Simulation summary

Crystal	experimental value	Functional	Remark	Maximum zone-center phonon frequency (no LO-TO splitting) [cm-1]
anatase O2Ti	highest zone-centre phonon 639 cm⁻¹ (anatase, powder, Raman)	PBE	without LO-TO splitting	603